- chalcopyrite silver aluminium selenide (I-42d), +1% axial strain in the [001] direction: HSE03 calculated smallest direct gap 2.115 eV, median energy of optical transitions 6.260 eV [experimental value: unstrained AgAlSe2 (chalcopyrite, I-42d): band gap 2.55 eV]
- C5FeO5 (C2/c), +1.2% biaxial strain in the (100) plane: rVV10 calculated smallest direct gap 3.412 eV
- n-butane (C4H10), P = 3 GPa: HISS calculated smallest direct gap 9.801 eV
- lanthanum trifluoride (P6_3/mmc), -1% axial strain in the [0001] direction: QSGW calculated smallest direct gap 12.79 eV, median energy of optical transitions 18.42 eV [experimental value: unstrained LaF3 (P-3c1): band gap 11.2 eV (at an unstated temperature)]
- C8H20Cu2I2N4S4 (P-1), P = 1 GPa: r2SCAN+D4+SOC (remark: doubtful: the cell may not be fully relaxed) calculated smallest direct gap 2.196 eV
- Mg3HgZn4Se8 (P3m1), ε_biax = -3% in the (0001) plane, all other strains zero: DFT-PBEsol calculated smallest direct gap 0.572 eV
- Pb2Li2STeF2 (P4mm): B3LYP calculated smallest direct gap 2.482 eV, median energy of optical transitions 5.919 eV
- KCN (R3m), at 10 GPa: DFT-PBEsol calculated smallest direct gap 5.378 eV
- Sr2ZnPBi (Cmc2_1), P = 8 GPa: HSE12 calculated smallest direct gap 0.534 eV
- lithium hexachloroniobate (R-3): hybrid DFT (HSE06) calculated smallest direct gap 3.273 eV
- NaScW2O8 (P-3m1): hybrid DFT (HSE06) calculated smallest direct gap 5.820 eV, median energy of optical transitions 10.02 eV
- Mg4Sn2S3Te3 (P3m1): B1WC calculated smallest direct gap 1.322 eV
- Mo2VReS8 (Imm2), +1.2% biaxial strain in the (010) plane: optB88-vdW calculated smallest direct gap 0.923 eV
- Ga2SSeTe (Cm): hybrid DFT (HSE06) calculated smallest direct gap 1.677 eV, shear modulus (VRH average) 18.90 GPa, E_VRH 46.22 GPa, Poisson's ratio (Voigt–Reuss–Hill average) 0.223, longitudinal wave velocity of the polycrystalline aggregate 3.367 km s⁻¹, isotropic aggregate VS 2.011 km s⁻¹
- Zr2TiPtS8 (P2/m), +2.4% axial strain in the [010] direction: HSE06+D3 calculated smallest direct gap 1.484 eV, E_strain 5.176 meV atom⁻¹, tension-positive uniaxial stress 3.343 GPa
- WMo2Se4Te2 (P3m1), [11-20] axis strained by +3.6%, remaining dimensions unchanged: HSE06+D3 calculated smallest direct gap 0.859 eV, harmonic average of the effective mass of holes over crystal directions 0.686 m_e, E_strain 14.23 meV atom⁻¹, tension-positive uniaxial stress 5.529 GPa
- SrNbNO2 (Ima2): DFT-PBEsol calculated smallest direct gap 1.388 eV [experimental value: SrNbNO2 (alloy, I4/mcm): band gap 1.9 eV (optical absorption edge)]
- 4H-gallium(II) selenide, +4.5% [1-100]/[11-20] shear strain: GLLB-SC calculated smallest direct gap 1.723 eV [experimental value: GaSe (P63mc): band gap 3.5 eV (film, 1 layer, 77 K, scanning tunnelling spectroscopy)]
- C6H2F4O2 (P2_1/c), P = 2 GPa: HSE06+D3 calculated smallest direct gap 4.363 eV
- KAu2P (I-42d), +1.5% biaxial strain in the (001) plane, other dimensions held: hybrid DFT (HSE06) (remark: doubtful) calculated smallest direct gap 1.643 eV, harmonic average of the effective mass of holes over crystal directions 0.425 m_e, E_strain 2.274 meV atom⁻¹, mean biaxial stress (tension positive) 0.768 GPa
- CsGaTe2 (Ama2), +0.75% [100]/[001] shear strain: DFT (LDA) calculated smallest direct gap 1.472 eV
- Ru4Si3Ge (R3): WC calculated smallest direct gap 0.299 eV
- hexagonal diamond silicon (P6_3/mmc), +2.25% [11-20]/[0001] shear strain: GFN1-xTB (tight binding) calculated smallest direct gap 0.847 eV [experimental value: unstrained Si (Fd-3m): smallest direct gap 3.3 eV (approximate direct optical transition threshold)]
- tellurium hexafluoride (Im-3m), P = 6 GPa: DFT (LDA) calculated smallest direct gap 4.301 eV
- Ba2LuScAu2Te6 (C2/m): DFT (LDA) calculated smallest direct gap 0.358 eV
- Au5ScS4 (P-1): hybrid DFT (HSE06) calculated smallest direct gap 1.210 eV
- titanium(IV) sulfide (R-3m), P = 2 GPa: HSE06+D3(BJ) calculated smallest direct gap 1.177 eV
- face-centered cubic argon: rVV10 calculated smallest direct gap 8.319 eV [experimental value: band gap 14.2 eV (exciton series limit in absorption and reflection)]
- HgCd3Zn4Te8 (R3m), +3.6% [0001]/[1-100] shear strain: DD-r2SCANH calculated smallest direct gap 1.221 eV
- hafnium orthosilicate (I4_1/amd): HSE06@PBE calculated smallest direct gap 7.876 eV
- Na2ZnBr4 (Cmmm), (001) in-plane biaxial strain of +2%: hybrid DFT (HSE06) calculated smallest direct gap 4.450 eV, E_strain 1.598 meV atom⁻¹, mean biaxial stress (tension positive) 0.573 GPa
- Mo4SSe3Te4 (Cm): DFT (LDA) calculated smallest direct gap 0.983 eV